Computed values

Ge₆Si₅Sn (C2)
functional: PBEsol
unit-cell parameter a: 12.58 angstrom
lattice constant b: 5.630 angstrom
unit cell dimension c: 7.963 angstrom
D_calc: 4.313 g/cm^3
average nearest-neighbor distance: 2.413 angstrom
∠(a, c) of the conventional cell: 108.4 degrees

C₇GeSi₆ (R3m), at 3 GPa
functional: rev-vdW-DF2
unit-cell parameter a: 2.822 angstrom
unit cell dimension c: 66.11 angstrom
D_calc: 3.554 g/cm^3
average nearest-neighbor distance: 1.779 angstrom
shortest bond length from Si to its first coordination sphere: 1.784 angstrom
distance from Si to its farthest first-shell neighbor: 2.373 angstrom

ordered Ta₀.₅Nb₀.₅O₂ (P2₁/c), -1.5% uniaxial strain along [100]
functional: r²SCAN
unit-cell parameter a: 5.644 angstrom
lattice constant b: 4.998 angstrom
unit cell dimension c: 5.703 angstrom
D_calc: 7.970 g/cm^3
average nearest-neighbor distance: 2.001 angstrom
shortest bond length from O to its first coordination sphere: 1.998 angstrom

ordered Na₀.₅Li₀.₅Se (P3m1), P3m1 order with 50% unlike pairs
functional: PBEsol
unit-cell parameter a: 4.418 angstrom
unit cell dimension c: 10.38 angstrom
D_calc: 3.556 g/cm^3
average nearest-neighbor distance: 2.651 angstrom

In2Ga2AlSb5 (Imm2), +3% biaxial strain in the (001) plane
functional: PBE
unit-cell parameter a: 4.659 angstrom
lattice constant b: 23.24 angstrom
unit cell dimension c: 6.188 angstrom
D_calc: 4.981 g/cm^3
average nearest-neighbor distance: 2.757 angstrom
shortest bond length from Al to its first coordination sphere: 2.736 angstrom

MoO₆Te (Pmn2₁), -0.5% biaxial strain in the (010) plane
functional: rev-vdW-DF2
unit-cell parameter a: 3.761 angstrom
lattice constant b: 13.61 angstrom
unit cell dimension c: 3.789 angstrom
D_calc: 5.472 g/cm^3
average nearest-neighbor distance: 1.842 angstrom
shortest bond length from O to its first coordination sphere: 1.685 angstrom

Cl₃RbV (P6₃/mmc), +1.5% biaxial strain in the (0001) plane
functional: PBE
unit-cell parameter a: 7.250 angstrom
unit cell dimension c: 6.218 angstrom
D_calc: 2.848 g/cm^3
average nearest-neighbor distance: 2.721 angstrom
shortest bond length from Rb to its first coordination sphere: 3.628 angstrom
distance from Rb to its farthest first-shell neighbor: 3.829 angstrom
experimental value: unstrained Cl3RbV (P63/mmc): a = 7.051, c = 5.985 Å (diffraction)

CrSi₄W (Cmmm), +0.8% biaxial strain in the (001) plane
functional: LDA
unit-cell parameter a: 4.464 angstrom
lattice constant b: 7.702 angstrom
unit cell dimension c: 4.407 angstrom
D_calc: 7.632 g/cm^3
average nearest-neighbor distance: 2.528 angstrom
shortest bond length from Si to its first coordination sphere: 2.492 angstrom